First-principles data

## hexagonal palladium boride Pd3B (P6322, #182)
DFT-PBEsol results
volume per atom: 13.0 Å^3/atom
experimental value: Pd3B (Pnma): volume = 12.49 Å³/atom (diffraction)

## cubic intermetallic RhPdCuAl (F-43m, #216), +3% (111) biaxial strain
PET-OMAD-S (machine-learned potential) results
volume per atom: 13.6 Å^3/atom

## orthorhombic tin aluminum niobium oxide Sn2AlNbO6 (Pmm2, #25)
r2SCAN+rVV10 results
volume per atom: 12.5 Å^3/atom

## trigonal yttrium gallium silicide YGa2Si2 (P-3m1, #164)
PET-OMat-S (machine-learned potential) results
volume per atom: 20.5 Å^3/atom